First-principles data

W₃Ti₅Si₈ (Pmm2), V_Ti⁰ (site 3 of 3), 32 atoms/cell; HISS+SOC; DOS near EF (about ±0.4 eV) 0.361 states/eV per atom
FeCo3Ga2 (P4/mmm), (101) surface, 8.1 Å film; HISS; workfunction 4.22 eV
CoIn₆ (P4/mmm), V_In⁰ (site 3 of 3), In-rich limit, 28-atom supercell; r2SCAN; formation enthalpy 0.05 eV
HfAuN (I4/mmm); r2SCAN; DOS near EF (about ±0.2 eV) 0.210 states/eV per atom
BaZrN₂, (100)-oriented film, approximately 10 Å thick, with Sr on the outermost Ba sites; r2SCAN; ionisation energy 2.99 eV
M-type GdTaO4 (C2/c), (010) surface, 5.5 Å film; r2SCAN; γ_surf 1.42 J/m2
Sc₂IrCo(110) slab (Fm3̄m), film thickness 6.7 Å; PBEsol; workfunction 4.16 eV
ordered Hg₀.₅Zn₀.₅S(010) slab (Pmc2₁), film thickness 6.9 Å; HSE06; γ_surf 0.21 J/m2
chalcopyrite AgGaSe₂; r2SCAN0; calculated largest eigenvalue gap in the neighborhood of the Fermi level 2.460 eV; calculated occupied-unoccupied gap 2.460 eV; vs experiment: band gap 1.7 eV (optical absorption edge)
ordered Hf₀.₂₅Zr₀.₇₅S₁.₇₅Se₀.₂₅ (P3m1), V_Zr⁰ (site 1 of 3), 36 atoms/cell; r2SCAN+D3(BJ); average outward displacement of the defect's nearest neighbors -0.241 angstrom; maximum host-atom displacement 1.031 angstrom
ordered In₀.₂₅Ga₀.₅Al₀.₂₅As (Pm), In_Ga⁰ (site 1 of 2), 32-atom supercell, referenced to the pure elements; r2SCAN; formation enthalpy 0.19 eV
ilmenite-type CuVO3 (R-3), Ir substituting for Cu, 1 in 8; DD-RSH-CAM (remark: doubtful: the cells may be in different spin or electronic states, so their differences needn't come from the stated change); calculated largest eigenvalue gap in the neighborhood of the Fermi level 1.977 eV; calculated occupied-unoccupied gap 1.977 eV